DFT results

compound & symmetry & case & theory & result & experiment \\
\hline
monoclinic ordered Sn0.25Ge0.75O2 & P2, #3 & uniaxial strain ∥ [001]: +1% & PET-OMat-S (machine-learned potential) & E_strain 0.881 meV atom⁻¹; axial stress under uniaxial loading (tensile positive) 2.768 GPa & - \\
rock-salt TlI & - & biaxially strained by -0.5% in the (001) plane & PBE & cell volume per atom 44.8 Å³/atom & unstrained TlI (Pm-3m): volume = 36.99 Å³/atom (diffraction) \\